formula & space group & case & functional & volume [Å³/atom] & experiment \\
\hline
Ba3O9SrTa2 & No. 164 & ε_biax = +1.2% in the (10-10) plane & HISS & 15.6 & unstrained Ba3O9SrTa2 (P63/mmc): volume 16.34 Å³/atom (diffraction) \\
B4InNP4 & No. 160 & - & SG4 & 12.3 & - \\